Calculated properties

formula  space group  system  expt.  functional  remark  a [Å]  lattice parameter b [Å]  lattice constant c [Å]  crystallographic density D_x [g/cm^3]  mean nearest-neighbour distance [Å]  d_min(S–first shell) [Å]
berthierite (FeSb₂S₄)  Pnma, #62  uniaxial strain ε = -1.6% along [100]  FeSb2S4 (Pnma): a = 11.401, b = 3.758, c = 14.148 Å (diffraction, on the paper's own axes); unstrained FeSb2S4 (berthierite, Pnma): density 4.6 g/cm³  r2SCAN meta-GGA  doubtful  11.13  3.656  13.93  5.009  2.363  2.247